First-principles data

According to PBE, CeTa4B4 (Pmmn) has a volume of 13.1 A^3/atom.
According to r²SCAN, NbMoN (P4/nmm) has a volume of 12.4 A^3/atom.
According to r²SCAN, CuCrO(AsO₄) (Pnma) has a volume of 11.3 A^3/atom.
At the r2SCAN+rVV10 level, Rb₂PbCrBr₆ (P1̄) shows a volume of 32.2 A^3/atom.
At the r²SCAN level, Na₂MgIn₂S₅ (R3m) shows a volume of 20.6 A^3/atom.
At the PBE level, DyRhSi (Pnma) shows a volume of 18.1 A^3/atom.
According to HSE06, Al(SO₄)F (Pnna) has a volume of 13.3 A^3/atom.
At the r²SCAN level, BiPtSe (P213) shows a volume of 22.9 A^3/atom.
According to HSEsol, Rb2AgSbCl6 (Fm-3m) has a volume of 29.2 A^3/atom.
At the r2SCANh level, Ca2BN2Cl (R-3m) shows a volume of 17.5 A^3/atom. Measurements on Ca2BN2Cl (Pnma) find a volume of 16.94 Å³/atom (diffraction).
According to r²SCAN, EuBr2 (P42/mnm) has a volume of 38.3 A^3/atom.
According to r²SCAN, TiNb₂Ru₃As₃ (Imm2) has a volume of 17.2 A^3/atom.
According to r²SCAN, YRu₂Ga₂ (I4/mmm) has a volume of 17.9 A^3/atom.
At the r²SCAN level, KFeCoAs₂ (P4/nmm) shows a volume of 20.1 A^3/atom.
According to r2SCAN+rVV10, LaSeBr (R-3m) has a volume of 30.9 A^3/atom.
At the PBE level, Ca2Pb (Fm-3m) shows a volume of 37.1 A^3/atom.
According to r²SCAN, Dy₂GaGe₂ (Immm) has a volume of 21.2 A^3/atom.
According to PBE, SrCO3 (Ama2) has a volume of 14.8 A^3/atom. Experimentally, SrCO3 (Pnma) has a volume of 12.95 Å³/atom (diffraction).
According to r²SCAN, LiGdMgSn (F4̄3m) has a volume of 22.2 A^3/atom.
At the r²SCAN level, YZnSi (I4̄m2) shows a volume of 19.6 A^3/atom.
At the PBE level, KAlSeS (I2₁2₁2₁) shows a volume of 27.8 A^3/atom.
According to r²SCAN, LiCuF₂ (R3̄m) has a volume of 10.4 A^3/atom.
At the r²SCAN level, potassium hexafluoroniobate (P3̄1c) shows a volume of 18.9 A^3/atom. As measured, KNbF6 (P-4c2) has a volume of 16.85 Å³/atom (diffraction).
According to r²SCAN, Cs₅MnO₄ (P1̄) has a volume of 26.9 A^3/atom.